Calculated properties

[r²SCAN] B2 RhAl (Pm-3m): elastic constant C44 = 122.4 GPa, T_m = 2658 K, VRH Poisson's ratio = 0.288, longitudinal wave speed c_L in a polycrystal = 6.620 km s⁻¹, transverse sound velocity v_t of the polycrystalline aggregate = 3.609 km s⁻¹, Debye temperature derived from elastic moduli = 507.1 K; vs experiment: melting point = 2333 K (phase-diagram study by thermal analysis)
[PBE] PbTiO2Se (P4/mmm): elastic constant C44 = 26.06 GPa, VRH Poisson's ratio = 0.277, longitudinal wave speed c_L in a polycrystal = 4.963 km s⁻¹, transverse sound velocity v_t of the polycrystalline aggregate = 2.756 km s⁻¹, Debye temperature derived from elastic moduli = 356.3 K
[MACE-MPA-0 (machine-learned potential)] W-Al compound W2Al (P42/mnm): elastic constant C44 = 82.33 GPa
[PET-MAD-S 1.6 (machine-learned potential)] HfTi2Nb2N5 (hafnium titanium niobium nitride) (R-3m): elastic constant C44 = 170.7 GPa
[SevenNet-0 (machine-learned potential)] BaPbSn2O6 (P4/mmm): elastic constant C44 = 71.77 GPa
[PET-OMat-S (machine-learned potential)] Ru-Cu compound Ru3Cu (P-6m2): elastic constant C44 = 95.22 GPa, VRH Poisson's ratio = 0.280, longitudinal wave speed c_L in a polycrystal = 5.963 km s⁻¹, transverse sound velocity v_t of the polycrystalline aggregate = 3.297 km s⁻¹, Debye temperature derived from elastic moduli = 459.1 K
[SevenNet-0 (machine-learned potential)] Mg2Cd3Zn3O8 (magnesium cadmium zinc oxide) (P3m1): elastic constant C44 = 22.79 GPa
[r²SCAN] Mg2AgZn (Fm-3m): elastic constant C44 = 57.17 GPa, VRH Poisson's ratio = 0.302
[PET-OMat-S (machine-learned potential)] Hf2Zr2CN3 (P-6m2): elastic constant C44 = 71.48 GPa
[SevenNet-0 (machine-learned potential)] LaYAl2O6 (lanthanum yttrium aluminum oxide) (P4/mmm): elastic constant C44 = 112.8 GPa
[PET-OMat-S (machine-learned potential)] ordered NiGe0.25Si0.75 (R3): elastic constant C44 = 25.25 GPa
[SevenNet-l3i5 (machine-learned potential)] Dy2CF2 (P-3m1): elastic constant C44 = 49.83 GPa, VRH Poisson's ratio = 0.304, longitudinal wave speed c_L in a polycrystal = 4.598 km s⁻¹, transverse sound velocity v_t of the polycrystalline aggregate = 2.440 km s⁻¹, Debye temperature derived from elastic moduli = 329.5 K